DFT results

DFT (r2SCAN) run on Fr3YLu2S6 [C2/m], at 4 GPa finished: volume per atom = 27.0 Å³/atom
r²SCAN+D3(BJ) run on Zr₄S₅Te₃ [Pm, No. 6] finished: volume per atom = 26.2 Å³/atom
SevenNet-0 (machine-learned potential) run on cotunnite HfO2 [Pnma], -3% biaxial strain in the (001) plane finished: volume per atom = 9.7 Å³/atom [measured: unstrained HfO2 (P21/c): volume 11.53 Å³/atom (diffraction)]
DFT (r2SCAN) run on Hf2FePtSb2 [I-42d], -2.4% biaxial strain in the (001) plane finished: volume per atom = 19.3 Å³/atom
EAM (force field) run on FeCo₃Pt [P2₁/m, No. 11], P = 8 GPa finished: volume per atom = 11.2 Å³/atom
DFT (PBEsol) run on Hg₂Be₂SeTe₃ [P3m1, No. 156], biaxially strained by +1.6% in the (10-10) plane finished: volume per atom = 27.2 Å³/atom
DFT (PBEsol) run on bismuth monotelluride (BiTe) [P6₃/mmc, No. 194] finished: volume per atom = 31.7 Å³/atom [measured: BiTe (P-3m1): volume 33.94 Å³/atom (diffraction)]
DFT (r2SCAN) run on Hf₇AlN₂ [Fm-3m, No. 225] finished: volume per atom = 17.6 Å³/atom
PET-OMat-S (machine-learned potential) run on Sc₃Ir₄Zn [R-3m, No. 166] finished: volume per atom = 16.1 Å³/atom
DFT (PBEsol) run on TiNi₃Ge₂ [P6₃/mmc, No. 194], uniaxial strain ε = -0.8% along [0001] finished: volume per atom = 12.4 Å³/atom
DFT (PBEsol) run on LaGaTeSe [Pm, No. 6] finished: volume per atom = 26.2 Å³/atom
MS0 run on YPt₂Sb [P6₃/mmc, No. 194] finished: volume per atom = 19.9 Å³/atom
r²SCAN+D3(BJ) run on C2H6Zn [P21/c], at 3 GPa finished: volume per atom = 7.7 Å³/atom [measured: C2H6Zn (P21/c) at ambient pressure: volume 10.61 Å³/atom (150 K, diffraction)]
DFT (PBEsol) run on PbAuBiSe3 [P21/m] finished: volume per atom = 26.7 Å³/atom
DFT (r2SCAN) run on PdCu₃Au [Cm, No. 8], P = 8 GPa finished: volume per atom = 12.9 Å³/atom
r²SCAN+rVV10 run on HfH4 [C2/c], at 2 GPa finished: volume per atom = 6.3 Å³/atom